Calculated properties

1. tetragonal ScSnSe2I (I-4m2, tetragonal), In atom occupying a Sn lattice site, 1 in every 5 substituted: PET-OMat-S (machine-learned potential) energy of substitution -0.05 eV
2. GaAl3PSb3 (Cm), (010) surface, 8.5 Å film: PW91 electron affinity 4.01 eV
3. rhombohedral RbYS2 (R-3m, rhombohedral): PBE calculated VBM–CBM gap 2.35 eV [observed: RbYS2 (R-3m): band gap 4.04 eV (doped, band edge in photoluminescence excitation)]
4. orthorhombic MgScB4 (Pmmm, orthorhombic), neutral vacancy on the Mg sublattice, 24-atom simulation cell: PBEsol average outward breathing displacement of the defect's nearest neighbours 0.005 Å, largest displacement of a host atom 0.054 Å
5. tetragonal CoAl4 (I4/m, tetragonal): LDA DOS near E_F (about ±0.2 eV) 0.484 states/eV per atom
6. SiGe (Pmma): mBJ calculated maximum bandgap in the neighbourhood of the Fermi energy 1.020 eV, calculated occupied-unoccupied gap 1.020 eV [observed: Si0.5Ge0.5 (alloy, amorphous): optical gap 1.45 eV (film, hydrogenated a-Si,Ge:H, about 50 at.% Ge, glow discharge, Tauc plot)]
7. Cu2InScO4 (P-3m1), (11-20) surface, 6.5 Å film: r²SCAN electron affinity 3.68 eV
8. orthorhombic Ga6SbBi5 (Pmm2, orthorhombic), neutral vacancy on the Ga sublattice (site 2 of 4), 24-atom simulation cell: r²SCAN DOS near E_F (about ±0.4 eV) 0.340 states/eV per atom
9. layered perovskite KLaTiO4, (100)-oriented surface, 3.8 Å thick film: PBEsol average nearest-neighbor distance 2.057 Å, film thickness t from the outermost nuclear positions 4.181 Å, shortest interatomic contact 1.713 Å
10. rhombohedral CdHgSSe (R3m, rhombohedral), Cu atom occupying a Cd lattice site, with 14.3% copper: PBE unit-cell edge length a 4.255 Å, lattice constant c 21.12 Å, ⟨d_NN⟩ (dopant site, 4-fold coordination) 2.381 Å, per-atom volume change ΔV/V_0 -2.860 %
11. rhombohedral Mg4InSb (R-3m, rhombohedral), Ge atom occupying a Sb lattice site, 1 in every 4 substituted: PBEsol DOS near E_F (about ±0.4 eV) 0.231 states/eV per atom
12. tetragonal CoPt3Ni2 (P4/mmm, tetragonal): EAM (force field) lowest optical-branch frequency at the BZ center (negative for an imaginary mode) 63.78 1/cm
13. TiSe2, neutral vacancy on the Ti sublattice in a sheet, 36-atom simulation cell: PBE distance between the outermost atomic planes 3.123 Å, average outward breathing displacement of the defect's nearest neighbours 0.061 Å, largest displacement of a host atom 0.083 Å
14. β-ZrSi (Cmcm, orthorhombic), (001)-oriented surface, 17.0 Å thick film: LDA work function 3.82 eV
15. Zn2PI (R3m), sheet, 2 layers: PBE+D3(BJ) cleavage energy 0.33 J/m2
16. Ge, (111)-oriented surface, 16.4 Å film with H-terminated surfaces: r²SCAN electron affinity 3.94 eV
17. Mg2GeSiN4 (P21), neutral Mg vacancy (site 1 of 2), 32-atom cell: PBE net spin magnetic moment per cell 2 μ_B, maximum local spin moment 0.311 μ_B
18. W2MoSi4Ge2 (C2): HSEsol calculated VBM–CBM gap 0.30 eV
19. trigonal CoNiAsSb (P3m1, trigonal), (11-20)-oriented surface, 5.6 Å thick film: PBE work function 4.63 eV
20. tetragonal HfThSi2O8 (I-4m2, tetragonal), (100)-oriented surface, 3.4 Å thick film: HSE06 electron affinity 2.82 eV
21. rhombohedral InGaO3 (R32, rhombohedral): HSE06 calculated VBM–CBM gap 3.02 eV [observed: InGaO3 (β-Ga2O3 type, C2/m): band gap 3.3 eV (approximate)]
22. SnGe13Si2 (P3m1), In substituting for Ge (site 6 of 13), 7.69% In: PBE calculated occupied-unoccupied gap 0.000 eV
23. tetragonal HfBiZn (P4/mmm, tetragonal), (110)-oriented surface, 9.1 Å thick film: PBE (remark: doubtful: the cells may differ in a second way, such as a distortion that only some of them made, so their differences needn't come from the stated change) DOS near E_F (about ±0.2 eV) 0.532 states/eV per atom
24. monoclinic Th2SeS5 (Pm, monoclinic), two-dimensional (2D) nanosheet, layer count 2: rVV10 (remark: doubtful) E_vac − E_VBM 6.27 eV
25. tetragonal Li2MnCoP2 (P-4m2, tetragonal): PBE DOS near E_F (about ±0.4 eV) 0.523 states/eV per atom
26. TiIrSi2 (Pmc21): PBE average volume per atom 14.3 A^3/atom
27. HfSnMoS6, two-dimensional (2D) nanosheet: AM05 (remark: doubtful: the gap is so narrow that the bands may be inverted) effective mass of electrons 0.40 m0
28. Mg2SnGeO6 (R3), neutral Ge vacancy, 40-atom cell, from the pure elements: PBEsol defect formation enthalpy ΔH_f 11.45 eV
29. monoclinic Li2HfO3 (C2/c, monoclinic), (010)-oriented surface, 8.9 Å thick film: rSCAN (remark: doubtful: it includes the strain energy of another functional's geometry) γ_surf 2.79 J/m2
30. orthorhombic SrZrO3 (Pnma, orthorhombic), (100)-oriented surface, 8.7 Å thick film: PBEsol E_vac − E_VBM 5.91 eV
31. monoclinic InB5N6 (Cm, monoclinic), C atom occupying a N lattice site (site 4 of 4), with 5.56% carbon: rev-vdW-DF2 calculated maximum bandgap in the neighbourhood of the Fermi energy 0.996 eV, calculated occupied-unoccupied gap 0.274 eV
32. trigonal CoNiCu (P3m1, trigonal), neutral vacancy on the Ni sublattice, 27-atom simulation cell: rSCAN DOS near E_F (about ±0.4 eV) 0.880 states/eV per atom, spin polarisation of the electronic states near the Fermi level -66.26 %, net spin magnetic moment per cell 22.28 μ_B, maximum local spin moment 2.011 μ_B